Computed values

When the Sr-Au-Al compound SrAu2Al3 (P6/mmm) is calculated with PET-OMAD-S (machine-learned potential) (remark: without LO-TO splitting), the highest zone-center phonon frequency is 352 cm⁻¹.
When the K-Rb-Sr-Bi compound KRb3Sr4Bi4 (I4mm) is calculated with SevenNet-0+D3(BJ) (machine-learned potential) (remark: doubtful: it relaxed to a cell whose proportions differ from the given one's by over 8%), the lowest optical phonon at the zone centre (negative if imaginary) is 33.86 cm⁻¹.
When CsCdP (cesium cadmium phosphide) (P63/mmc) is calculated with GGA-PBEsol, the lowest optical phonon at the zone centre (negative if imaginary) is 41.60 cm⁻¹, the mean lattice thermal conductivity at 300 K is 1.632 W/(m K), the lattice thermal conductivity across the c axis at 300 K is 2.046 W/(m K), the lattice thermal conductivity along the c axis at 300 K is 0.802 W/(m K) and the mean lattice thermal conductivity at 300 K with a single isotope of each element is 1.648 W/(m K).
When the Nb-Sn compound Nb2Sn (Cmmm) (constrained to the Hf2Sn lattice) is calculated with SevenNet-0 (machine-learned potential), the lowest optical phonon at the zone centre (negative if imaginary) is 39.10 cm⁻¹.
When the Co-Pt-Pd compound CoPt2Pd2 (I4mm) is calculated with LDA (VWN), the net magnetic moment is 0.57 μB per atom.
When Ga3InPSb3 (P3m1) is calculated with r²SCAN (remark: without LO-TO splitting), the highest zone-center phonon frequency is 340 cm⁻¹.
We ran GGA-PBEsol on HfTiVSi6 (hafnium titanium vanadium silicide) (Cm) (remark: without LO-TO splitting) and found that its highest zone-center phonon frequency is 366 cm⁻¹.
When the Y-Cu-Zn compound YCuZn (C2/m) is calculated with HSE, the density of states within about 0.2 eV of the Fermi level is 0.524 states/eV per atom.
We ran LDA on InGa2Al3P6 (indium gallium aluminum phosphide) (P3m1) and found that its calculated smallest direct gap is 1.079 eV.
When the Co-Pd compound Co5Pd (P-3m1) (pressurized to 15 GPa) is calculated with r²SCAN, the net magnetic moment is 1.57 μB per atom.
We ran GGA-PBEsol on the Y-Co-Ni-Sn compound YCoNi3Sn (P2/m) and found that its formation energy is -0.35 eV per atom.
When TiTa2WN4 (titanium tantalum tungsten nitride) (P3m1) is calculated with HSE, the lowest optical phonon at the zone centre (negative if imaginary) is 103.3 cm⁻¹.
When burnt lime ((111)-plane biaxial strain: -1%) is calculated with MS0, the calculated smallest direct gap is 4.702 eV. When unstrained CaO (Fm-3m) is measured, the smallest direct gap is 7.08 eV (assigned to Γ though others put the least direct gap at X, at an unstated temperature).
When Cd3ClI2Sb (Pm) is calculated with MACE-MPA-0 (machine-learned potential), the lowest optical phonon at the zone centre (negative if imaginary) is 19.33 cm⁻¹.
When alpha-quartz germanium(IV) oxide (ε = +1.6% along [1-100], all other strain components zero) is calculated with HSE12s, the calculated band gap is 5.87 eV. As measured, unstrained GeO2 (hexagonal, quartz type, P3121) has a band gap of 6.6 eV.
We ran PET-MAD-S 1.6 (machine-learned potential) on the Ta-Rh compound TaRh (P2/m) and found that its energy relative to the P4/mmm structure is 16.17 meV/atom.
When Ta3Pt (Pm-3n) is calculated with optB86b-vdW, the formation energy is -0.41 eV per atom.
We ran SOGGA11 on the Fe-Pt-Ni compound Fe2Pt3Ni (C2/m) and found that its formation energy is -0.28 eV per atom.
When CaIn2PbCl6 (calcium indium lead chloride) (R3) is calculated with LDA, the hole mass (harmonic mean over directions) is 2.343 m_e.
When TaTiGe2Si2 (C2/m) is calculated with SOGGA, the density of states within about 0.2 eV of the Fermi level is 0.475 states/eV per atom.
When the Ta-Mo compound Ta7Mo (P4/mmm) is calculated with HSE, the formation energy is -0.04 eV per atom.
When Br4O4Sc3V (Fmm2) (pressurized to 3 GPa) is calculated with r²SCAN+D3(BJ) (remark: without LO-TO splitting), the highest zone-center phonon frequency is 683 cm⁻¹.
When Al2Co2GeSi (Imma) is calculated with HSE, the formation energy is -0.32 eV per atom.
When Cs2KRbAu2P2 (Pm) is calculated with r²SCAN+SOC, the energy of mixing from Cs3RbAu2P2 and K3RbAu2P2 in the Pm structure is 11.76 meV/atom.